First-principles data

compound; space group; case; lab value; functional; remark; result
tetragonal BaMoO4; -; -1.5% biaxial strain in the (001) plane; "unstrained BaMoO4 (I41/a): a = 5.56 Å (powder XRD); unstrained BaMoO4 (scheelite, I41/a): density = 4.975 g/cm³"; DFT-HSE06; -; "unit-cell edge length a 5.538 angstrom; lattice constant c 12.98 angstrom; theoretical density 4.960 g cm⁻³; avg. NN distance rNN 1.926 angstrom; d_min(O–first shell) 1.760 angstrom; longest O–X distance (X = first-shell neighbor) 1.760 angstrom"
SrCu7O12; Im-3, #204; -; -; MACE-MPA-0 (machine-learned potential); -; "polycrystalline P-wave velocity 6.159 km s⁻¹; transverse acoustic velocity vT in polycrystalline form 3.023 km s⁻¹; θD from elastic constants 467.4 K"
Zr3GeP; P1; Cm order with 38% unlike pairs; -; DFT-r2SCAN; -; "theoretical density 6.206 g cm⁻³; avg. NN distance rNN 2.578 angstrom"
Ga2SeTe2; Imm2; -; -; PET-OMAD-S+D3(BJ) (machine-learned potential); -; lowest optical-branch frequency at the BZ center (negative for an imaginary mode) 50.17 cm⁻¹
Ca2CdZnSe4; Fmm2; -; -; DFT-PBEsol; -; V/N 29.5 Å³/atom
KFeHf2O6; Amm2; -; -; r2SCAN+rVV10; "not the ground state; doubtful: it includes the strain energy of another functional's geometry"; E_form -2.86 eV atom⁻¹
Ta2Zn; Fmmm, #69; +2% uniaxial strain along [010]; -; SCAN; -; "mean density of states in a window of roughly ±0.2 eV centred on EF 0.719 states/eV per atom; mean Fermi speed 4.728 10⁵ m/s"
Na2CdGeS4; I-42m, #121; -; -; PET-MAD-S 1.6 (machine-learned potential); -; K0 40 GPa
Pu3Al; P4mm; -; -; DFT-PBEsol; doubtful; lattice constant c 3.757 angstrom
BaMgAg2P2O8; P-3, #147; -; -; DFT-PBEsol; without LO-TO splitting; highest phonon wavenumber at q = 0 (without LO–TO splitting) 1060 cm⁻¹
Ba2TaTiO6; P4/mmm, #123; -; -; DFT-r2SCAN; -; "theoretical density 7.485 g cm⁻³; avg. NN distance rNN 2.170 angstrom; unit-cell edge length a 4.048 angstrom; lattice constant c 8.116 angstrom; average of the 6 shortest interatomic distances from the Ti site 2.035 angstrom"
Mn2Fe5Pt; P4mm, #99; -; -; PET-OMat-S (machine-learned potential); -; "elastic stiffness constant C44 102.7 GPa; Poisson's ratio (Hill) 0.267; polycrystalline P-wave velocity 4.522 km s⁻¹; transverse acoustic velocity vT in polycrystalline form 2.549 km s⁻¹; θD from elastic constants 366.9 K"
LiH2OCl; Pmma, #51; -; LiH2OCl (phase not stated): formation enthalpy = -1.478 eV/atom (single crystal, 298.2 K); DFT-r2SCAN; -; E_form -1.48 eV atom⁻¹
SbP; C2/m; at 0.5 GPa; -; DFT-PBEsol; -; V/N 25.8 Å³/atom
LaYSi2O7; C2; C2 order with 100% unlike pairs; -; DFT-HSE06; -; theoretical band gap Eg 6.49 eV
CsLiZrF6; P312, #149; +1.5% biaxial strain in the (0001) plane; -; DSH; -; theoretical band gap Eg 13.10 eV
Zr4Au4AlGa3; P-43m, #215; +3% uniaxial strain along [001]; -; mTASK; -; 50th-percentile optical transition energy 3.120 eV
BaAg5; P6/mmm, #191; -; -; DFT-r2SCAN; -; theoretical band gap Eg 0.00 eV
1T-VTe2; P-3m1, #164; +1.5% biaxial strain in the (0001) plane; -; rev-vdW-DF2; -; net spin moment 0.32 μB per atom
Sb2RuTiO6; C2/m, #12; -; -; DFT-PBEsol; -; mean density of states in a window of roughly ±0.2 eV centred on EF 0.337 states/eV per atom
Ru5Ge; Cmmm, #65; -; -; DFT-r2SCAN; -; mean density of states in a window of roughly ±0.2 eV centred on EF 1.015 states/eV per atom
MgAl2PbO6; R3, #146; on the lattice of MgAl2GeO6; -; DFT-HSE06; -; theoretical band gap Eg 3.43 eV
Ca5Au4Mg; P4/mmm; -2.4% uniaxial strain along [001]; -; SevenNet-0 (machine-learned potential); -; V/N 25.5 Å³/atom
SrMg2NiF8; P2/m; -; -; PBEsol+DMFT; -; theoretical band gap Eg 7.62 eV